Simulation summary

| Crystal | Space group | Case | Method | Computed E_gap [eV] | experimental value |
|---|---|---|---|---|---|
| Sr₆GeO₈ | Fm3̄m, cubic | - | DD-r²SCANH | 4.44 | - |
| LuTiNO₂ | I2₁2₁2₁, orthorhombic | - | r²SCAN+D3(BJ)-ATM | 1.70 | - |
| MgAu₂Al | Cm, monoclinic | - | LDA | 0.00 | - |
| MgCdHgSeTe₂ | P1, triclinic | - | LDA | 0.42 | - |
| Y₂ScInN₄ | I4/mmm, tetragonal | at 6 GPa | GGA-PBEsol | 0.70 | - |
| ZrMoZn₄ | F4̄3m, cubic | - | revTPSS | 0.00 | - |
| TlGaCl₅F | P1, triclinic | - | BLYP | 0.55 | - |
| CsRbLi₃I₅ | Cm, monoclinic | - | HSE | 5.10 | - |
| Ni₄SnSiO₈ | F4̄3m, cubic | - | HSE | 3.45 | - |
| Mg₃Hg₃Zn₂O₈ | P4mm, tetragonal | - | optB88-vdW+U | 0.00 | - |
| Ti3WAl2 | P-3m1 | - | r²SCAN+SOC | 0.00 | - |
| Ga₄P₃Sb | P4̄3m, cubic | - | HSE | 1.10 | - |
| LiYSe2 | R-3m | on the lattice of LiYS2 | HSE | 1.63 | - |
| BiCuO2 | P63/mmc | - | HSE | 1.54 | - |
| Cu2CdSiS2Se2 | Fmm2 | at 2 GPa | evGW0@r²SCAN | 1.54 | - |
| Ta₂W₃C₂N₃ | P3m1, trigonal | - | HSE | 0.00 | - |
| CuAu-ordered CuInS₂ | P4̄m2, tetragonal | (110) biaxial strain, ε = +3% | HSE | 1.09 | unstrained CuInS2 (chalcopyrite, I-42d): band gap = 1.5 eV (298 K) |
| K₂AgRhH₆ | P3̄m1, trigonal | - | GGA-PBEsol | 2.00 | - |
| PtAu₂ | I4/mmm, tetragonal | - | rMS-RPBEl | 0.00 | - |
| InAlS₂ | I4/mcm, tetragonal | - | GGA-PBEsol | 0.00 | - |
| WMoO₄ | R3m, rhombohedral | - | DD-RSH-CAM | 1.03 | - |
| In₃AlAs₂Sb₂ | Pmm2, orthorhombic | - | HSE | 0.40 | - |
| TaV₂Mo₅ | I4/mmm, tetragonal | - | rMS-RPBEl | 0.00 | - |
| SrC₂-I | - | (001) biaxial strain, ε = -1.5% | r²SCAN | 1.89 | - |
| ScSbSe₃ | P2₁/m, monoclinic | uniaxial strain ∥ [100]: +2% | DD-RSH-CAM | 1.21 | - |
| SnSSe | P21/m | - | GW (G0W0@HSE06) | 1.80 | SnSSe (alloy, P-3m1): band gap = 1.59 eV (nanostructure, diffuse reflectance) |
| Ca₄O₃S | I4̄2m, tetragonal | at 12 GPa | HISS | 5.81 | - |
| MgZnO₂ | R3m, rhombohedral | - | HSE | 3.39 | Mg0.5Zn0.5O (alloy): band gap = 4.5 eV (film) |
| Ca₂MnI₆ | P3̄1m, trigonal | - | rVV10 | 1.69 | - |
| MnFe₂Hf₃Sb₆ | P3̄1m, trigonal | - | r²SCAN | 0.00 | - |
| MgGeN2 | R3m | - | HSE06+D3(BJ) | 1.53 | MgGeN2 (Pna21): band gap = 4.28 eV (film, optical transmittance) |
| TeICl | P1, triclinic | - | GW (G0W0@HSE06) | 1.73 | - |